| compound | symmetry | system | theory | remark | result |
|---|---|---|---|---|---|
| KLa4Pd15 | P4/mmm | - | r2SCAN meta-GGA | - | shear elastic modulus 41 GPa; Young's modulus 108 GPa |
| hexagonal IrZrAs | P63mc, No. 186 | - | r2SCAN meta-GGA | - | magnetization M 0.00 μ_B/atom |
| hexagonal MoTa3KSi8N16 | P-6m2, No. 187 | - | r2SCAN meta-GGA | - | bulk modulus K 97 GPa |
| tetragonal ZnCuLiTe2 | P-4m2, No. 115 | - | HSE06 hybrid DFT | - | magnetization M 0.00 μ_B/atom |
| monoclinic Cd9Mg3Cs8Te4S12 | Pc, No. 7 | - | r2SCAN+rVV10 | - | shear elastic modulus 11 GPa; Young's modulus 29 GPa |
| orthorhombic AlZnBO4 | Pnma, No. 62 | - | r2SCAN meta-GGA | - | shear elastic modulus 94 GPa; Young's modulus 243 GPa |
| hexagonal BaLiSb | P63/mmc, No. 194 | (11-20) surface plane | r2SCAN+rVV10 | - | E_surf 0.72 J/m² |
| monoclinic FeMgO2 | P21/c, No. 14 | - | r2SCAN+U | - | shear elastic modulus 92 GPa; Young's modulus 233 GPa |
| monoclinic CdMg11P4N4 | Cm, No. 8 | - | r2SCAN meta-GGA | - | magnetization M 0.00 μ_B/atom |
| monoclinic ZnGeO3 | C2/c, No. 15 | - | a hybrid's calculation of manganese's light (HSE06 ΔSCF on r2SCAN+U's structure, scaled to measurement) | - | emission energy Eem of Mn²⁺ 1.88 eV |
| Sn5As6 | R3m | - | RPBE | on (0001) | E_pzc from RPBE 0.09 V; RPBE electric double-layer capacitance 12.3 μF/cm² |
| orthorhombic Co6HfScB4 | Pmmm, No. 47 | - | r2SCAN meta-GGA | - | shear elastic modulus 158 GPa; Young's modulus 391 GPa |
| orthorhombic NiCo4MnMgYb2 | Imma, No. 74 | - | r2SCAN meta-GGA | - | shear elastic modulus 43 GPa; Young's modulus 112 GPa |
| MgPt3O6 | Cmmm | - | r2SCAN meta-GGA | - | crystallographic density Dx 10.46 g/cm^3; decomposition energy (negative if stable) -42 meV per atom; crystal binding energy relative to isolated atoms 4.71 eV per atom |
| monoclinic V7FeAg7SrF48 | C2/m, No. 12 | - | r2SCAN meta-GGA | - | computed electronic band gap 0.28 eV |
| tetragonal Zr2Sb | I4/mmm, No. 139 | - | r2SCAN meta-GGA | - | volume 22.7 Å³ per atom |
| orthorhombic Zr4BN2 | Cmcm, No. 63 | (001) surface plane | r2SCAN meta-GGA | - | workfunction 3.52 eV |
| monoclinic Sc2MgSi2O8 | P21/c, No. 14 | - | r2SCAN meta-GGA | - | bulk modulus K 117 GPa |
| orthorhombic CuGaAlO4H | Pmn21, No. 31 | - | r2SCAN+D4 | - | E_form -2.02 eV per atom |
| B2 InNi | - | - | r2SCAN, from the Fermi surface | - | directionally averaged Drude plasma energy 7.02 eV |
| triclinic Hf13AuZn14O42 | P1, No. 1 | - | r2SCAN, from the elastic constants | - | polycrystalline longitudinal sound velocity 5.84 km/s; shear-wave speed in the polycrystal 3.08 km/s; Debye characteristic temperature from elastic data 454 K |
| orthorhombic Zn4PSeSCl | Pmmn, No. 59 | (001) surface plane | r2SCAN meta-GGA | - | ionization potential (IP) 5.87 eV |
| orthorhombic BeNi3Si2 | Pnma, No. 62 | - | r2SCAN meta-GGA | - | magnetization M 0.00 μ_B/atom |
| tetragonal InRbTe2 | I4/mcm, No. 140 | (100) surface plane | r2SCAN+rVV10 | - | E_surf 0.30 J/m² |